Simulation summary

the lead tin sulfide Pb5SnS6 in P2/m was studied in DFT (PBEsol), where its volume equals 25.3 Å³ per atom. Zr3ReAl3Si2 in P-62m was studied in HSE06 hybrid DFT, where its volume equals 17.2 Å³ per atom. the barium bismuth oxide Ba3BiO in Pm-3m ((111)-plane biaxial strain: -1%) was studied in vdW-DF3-opt1, where its volume equals 31.0 Å³ per atom. inverse perovskite Ca3SnO ((110)-plane biaxial strain: -1.5%) was studied in PBE0, where its volume equals 22.0 Å³ per atom. Experimentally, unstrained Ca3SnO (Pm-3m) has a volume of 22.59 Å³/atom (diffraction). Within r2SCAN meta-GGA, Ta2NbW2Al4 in C2/m is found to have a volume of 16.3 Å³ per atom. Within MS2, B2 Ca1 Te4 in I4/m is found to have a volume of 27.9 Å³ per atom. the Pt-Ni compound Pt2Ni in Cmcm was studied in DFT (PBEsol), where its volume equals 13.6 Å³ per atom. the Fe-Pt-Ni compound Fe5PtNi2 in I4/mmm was studied in r2SCAN meta-GGA, where its volume equals 12.2 Å³ per atom. γ-Ni2SiO4 ((001)-plane biaxial strain: +1%) was studied in DFT (PBEsol), where its volume equals 9.3 Å³ per atom. Measurements on unstrained Ni2SiO4 (Fd-3m) find a volume of 9.30 Å³/atom (293 K, diffraction). Within rev-vdW-DF2, the zirconium titanium tungsten telluride ZrTiWTe6 in P-31c is found to have a volume of 26.8 Å³ per atom. the Pt-Cd compound PtCd7 in Fm-3m was studied in SevenNet-l3i5 (machine-learned potential), where its volume equals 20.4 Å³ per atom. Within DFT (PBEsol), VW2Si6 in Immm (+0.8% uniaxial strain along [100]) is found to have a volume of 13.2 Å³ per atom. Within DFT (PBEsol), the potassium thallium oxide KTlO in C2/m (uniaxial strain ε = -3.6% along [010]) is found to have a volume of 22.5 Å³ per atom. In the lab, unstrained KTlO (C2/m) shows a volume of 23.41 Å³/atom (diffraction). Within r2SCAN meta-GGA, the sodium niobium tungsten oxide NaNbWO6 in P-42_1m is found to have a volume of 12.4 Å³ per atom. Within rev-vdW-DF2, C2 Ge1 N2 Se2 in P-1 is found to have a volume of 20.6 Å³ per atom. W3Au in Pm-3n (+0.8% uniaxial strain along [111]) was studied in AM05, where its volume equals 15.8 Å³ per atom. Within PET-OMat-S (machine-learned potential), the hafnium tantalum germanide HfTa2Ge2 in P4/mbm is found to have a volume of 17.4 Å³ per atom. Within DFT (PBEsol), the Lu-Au-Cu compound Lu2AuCu in Pmc2_1 is found to have a volume of 20.7 Å³ per atom. Within r2SCAN meta-GGA, the tungsten silicide WSi2 in Pnma is found to have a volume of 14.1 Å³ per atom. When WSi2 (I4/mmm) is measured, the volume is 13.48 Å³/atom (diffraction). C10H4Bi2S2 in P2_1/c was studied in r2SCAN+D3(BJ), where its volume equals 14.2 Å³ per atom. the platinum aluminum silicide Pt12AlSi3 in P4/mmm was studied in HSE06 hybrid DFT, where its volume equals 14.5 Å³ per atom. Within DFT (PBEsol), the W-Ta compound W5Ta in P4/mmm ((001)-plane biaxial strain: +2%) is found to have a volume of 16.3 Å³ per atom. Within rev-vdW-DF2, C1 Cl2 Lu2 in R-3m (at 3 GPa) is found to have a volume of 18.9 Å³ per atom. Within SevenNet-0 (machine-learned potential), the Nb-Ru-Fe compound NbRu2Fe in P4/mmm is found to have a volume of 14.5 Å³ per atom. Ga2Si2O7 in C2/m was studied in r2SCAN meta-GGA, where its volume equals 10.4 Å³ per atom. the hafnium zirconium nitride HfZr2N in Cmc2_1 was studied in PET-OMat-S (machine-learned potential), where its volume equals 17.9 Å³ per atom. the Co-Fe compound CoFe in Pnma was studied in DFT (PBEsol), where its volume equals 10.9 Å³ per atom. Experiment gives CoFe (Pm-3m) a volume of 11.66 Å³/atom (diffraction). Within HSE06+D3, C4H6N2O4 in P-1 (at 1 GPa) is found to have a volume of 8.5 Å³ per atom. Experiment gives C4H6N2O4 (P-1) at ambient pressure a volume of 9.08 Å³/atom (150 K, diffraction). Within rev-vdW-DF2, Bi2 S3 Sb2 in R-3m is found to have a volume of 27.4 Å³ per atom. the Cr-W-Re compound Cr3W6Re2 in C2/m was studied in PET-OMat-S (machine-learned potential), where its volume equals 14.9 Å³ per atom. the cobalt hafnium germanide Co2Hf3Ge4 in C2/m was studied in DFT (PBEsol), where its volume equals 15.7 Å³ per atom. the magnesium cadmium mercury sulfide MgCdHg4S6 in Cm (uniaxial strain ε = +1.6% along [100]) was studied in PET-OMat-S (machine-learned potential), where its volume equals 26.3 Å³ per atom.